Calculated properties

In2GaAl3N6 in Cm was studied in PET-MAD-S 1.6+D3(BJ) (machine-learned potential), where its volume equals 12.0 Å³ per atom.

SSeZn2 in No. 115 (P-4m2 ordering, 33% unlike pairs) was studied in Stillinger-Weber (force field), where its volume equals 21.3 Å³ per atom.

CdO5Sn2 in No. 63 (in the ZnSn2O5 lattice) was studied in GGA-PBEsol (remark: doubtful), where its mh* (harmonic average over directions) equals 1.202 m₀.

perovskite CdCsF3 was studied in r2SCAN meta-GGA, where its lattice parameter along the a axis equals 4.487 Å, its D_calc equals 5.555 g/cm^3, its average nearest-neighbor distance equals 2.430 Å, its min. Cd–1NN distance equals 2.244 Å and its maximum distance from Cd to its first-shell neighbors equals 2.244 Å. Experimentally, CdCsF3 (Pm-3m) has a = 4.467 Å (cubic perovskite, 300 K, synchrotron powder x-ray diffraction) and a density of 5.639 g/cm³ (perovskite (cubic), 298 K, X-ray).

Within PET-OMAD-S+D3(BJ) (machine-learned potential), Ca2GeN4Ti in No. 82 (uniaxial [100] strain of -2%) is found to have a volume of 12.8 Å³ per atom.

SiSn in P-6m2 was studied in DFT-LDA, where its bulk modulus B0 equals 64 GPa.

Within GGA-PBEsol, GeSi2Sn in No. 160 (uniaxial [11-20] strain of -1.5%) is found to have a volume of 24.2 Å³ per atom.

Within GGA-PBE, a sheet of ZrSeTe (+1% biaxial strain in its plane) is found to have an energy relative to the unstrained structure of 1.449 meV atom⁻¹ and an average in-plane stress (tensile positive) of 0.632 N/m.